With DFT (LDA), we obtain for ordered Hf0.25Zr0.25Ti0.5N (No. 47) (+1.6% biaxial strain in the (010) plane) a mean density of states in a window of roughly ±0.2 eV centred on EF of 0.396 states/eV per atom and a ⟨σ∥⟩ (tension positive) of 10.15 GPa.
With PBE+D3(BJ), we obtain for AuSb2GaSe5 (No. 156) a mean density of states in a window of roughly ±0.2 eV centred on EF of 0.215 states/eV per atom.
Calculations on LiPbSi (P63/mmc) with DFT-PBEsol (remark: doubtful) yield a mean density of states in a window of roughly ±0.2 eV centred on EF of 0.379 states/eV per atom.
Calculations on a 2D form of ordered NbSe0.5Te1.5 (+1.6% uniaxial strain along a shortest lattice vector) with DFT-r2SCAN yield a mean density of states in a window of roughly ±0.2 eV centred on EF of 0.689 states/eV per atom, a strain energy of 1.895 meV atom⁻¹ and a uniaxial stress (tension positive) of 1.135 N/m.
Calculations on In2AsSb (C222) with DFT (LDA) yield a mean density of states in a window of roughly ±0.2 eV centred on EF of 0.390 states/eV per atom.
With DFT-PBEsol, we obtain for CoPt3Ge4 (No. 6) a mean density of states in a window of roughly ±0.2 eV centred on EF of 0.364 states/eV per atom.
With WC, we obtain for NiSi (Pmmn) (+1% uniaxial strain along [010]) a mean density of states in a window of roughly ±0.2 eV centred on EF of 0.273 states/eV per atom and an average vF of 5.834 10⁵ m/s.
With DFT-PBEsol, we obtain for ordered AuGa0.5Al1.5 (No. 47) (remark: doubtful: it relaxed to a cell whose proportions differ from the given one's by over 8%) a mean density of states in a window of roughly ±0.2 eV centred on EF of 0.343 states/eV per atom.
Calculations on TiNbO4 (Cmmm) (+1.5% shear strain between [001] and [010]) with DFT (LDA) yield a mean density of states in a window of roughly ±0.2 eV centred on EF of 0.562 states/eV per atom.
Measurements on CuBr2 (C2/m) find an ordered moment of 0.39 μB (for Cu, 1.8 K, neutron powder diffraction). With rev-vdW-DF2, we obtain for CuBr2 (No. 164) a mean density of states in a window of roughly ±0.2 eV centred on EF of 1.141 states/eV per atom, an average vF of 1.773 10⁵ m/s, a spin polarization P close to the Fermi level of -70.34 % and a largest local spin magnetic moment μ_spin of 0.414 μB.
With DFT-PBE, we obtain for WMoN3F3 (No. 8) a mean density of states in a window of roughly ±0.2 eV centred on EF of 0.395 states/eV per atom.
Calculations on CoNiCu (No. 44) (+3.6% shear strain between [010] and [100]) with DFT-PBEsol yield a mean density of states in a window of roughly ±0.2 eV centred on EF of 1.185 states/eV per atom, an average vF of 2.306 10⁵ m/s, a spin polarization P close to the Fermi level of -74.07 %, a largest local spin magnetic moment μ_spin of 1.644 μB, a strain energy of 5.673 meV atom⁻¹ and a shear component of the stress tensor of 4.744 GPa.
With DFT (LDA), we obtain for AgO (No. 131) (-0.8% biaxial strain in the (001) plane) a mean density of states in a window of roughly ±0.2 eV centred on EF of 0.452 states/eV per atom and an average vF of 3.514 10⁵ m/s.
With DFT-PBE, we obtain for Sr2TiNbO6 (No. 123) (-2.4% biaxial strain in the (110) plane) a mean density of states in a window of roughly ±0.2 eV centred on EF of 0.187 states/eV per atom.
Calculations on GePbC2 (No. 160) with DFT-PBE yield a mean density of states in a window of roughly ±0.2 eV centred on EF of 0.336 states/eV per atom and an average vF of 6.156 10⁵ m/s.
With DFT-PBEsol, we obtain for MgSiSb2 (No. 166) a mean density of states in a window of roughly ±0.2 eV centred on EF of 0.513 states/eV per atom.